First-principles data

* CuAlTi$_2$O$_6$ (R3), biaxially strained by +1.2% in the (0001) plane: PBEsol atomic volume 9.8 Å³/atom
* W$_3$Al (Pm$\bar{3}$n): PBEsol atomic volume 15.2 Å³/atom
* aluminium tantalate (Cmc2$_1$), biaxially strained by -1.5% in the (001) plane: PET-OMat-S (machine-learned potential) atomic volume 12.1 Å³/atom [observed: unstrained AlTaO4 (C2/m): volume = 11.73 Å³/atom (diffraction)]
* MgGe2ZrO5 (P3m1), +0.75% biaxial strain in the (0001) plane: rVV10 atomic volume 15.5 Å³/atom